Calculated properties

At the r2SCAN level, Cl2 F4 Hf1 Rb2 in C2/m (remark: doubtful: two programs disagree under PBEsol) shows a lattice parameter a of 12.31 angstrom.
At the HSE06 level, KScZr2O6 in Imm2 shows a V/N of 13 Å³ per atom.
At the SevenNet-0 (machine-learned potential) level, Br6 Ca1 In2 Pb1 in R3 shows a Hill-averaged shear modulus G_H of 5.18 GPa, an E_Hill of 14.41 GPa, a C11 of 32.77 GPa, a C12 of 23.59 GPa, a C13 of 18.41 GPa and a C33 of 22.12 GPa.
According to HISS+SOC, Au1 Mg2 Rh1 in P4/mmm has a DOS near E_F (about ±0.2 eV) of 0.184 states/eV per atom.
According to LDA, Co2 Hf1 Si2 in I4/mmm (-1.5% biaxial strain in the (100) plane) has a DOS near E_F (about ±0.2 eV) of 0.542 states/eV per atom.
According to r2SCAN+rVV10, Au1 Ga1 Zr1 in F-43m (-0.75% uniaxial strain along [001]) has a theoretical minimum direct band gap of 0.843 eV.
At the r2SCAN level, As1 Ba1 Pt2 in I-42d (at 0.5 GPa) shows a ΔV/V of -0.652 %.
According to PET-MAD-S 1.6 (machine-learned potential), Ga2 Pt3 Sr1 in P6/mmm has a V/N of 18 Å³ per atom.
According to r2SCAN, Ca4Mg2Sb3As in Cm (on the lattice of Sr4Mg2Sb3As) has a static dielectric constant ε_0 of 20.
At the PBEsol level, Ca1 Mg1 Te2 in Cmcm shows an E_f of -1.2 eV per atom.
At the MACE-MPA-0 (machine-learned potential) level, Er1 O4 V1 in I41/a shows a V/N of 12 Å³ per atom. Experimentally, Er1 O4 V1 (I41/amd) has a volume of 13.17 Å³/atom (diffraction).
At the LDA level, C1 Ti2 in P-3m1 (remark: doubtful: it includes the strain energy of another functional's geometry) shows an E_f of -0.7 eV per atom.
According to HSE06+D3(BJ), I4 Mg1 V1 in R-3m (+3.6% uniaxial strain along [11-20]) has a V/N of 32 Å³ per atom.
At the LDA level, Ca1 Sc1 Zn4 in Pmmm (+2% biaxial strain in the (001) plane) shows a V/N of 18 Å³ per atom.
According to OFR2, Hf1 N1 V2 in P4/nmm has an E_f of -1.0 eV per atom.
According to HSE06, LaIrGaN in P4/nmm has a DOS near E_F (about ±0.2 eV) of 0.210 states/eV per atom.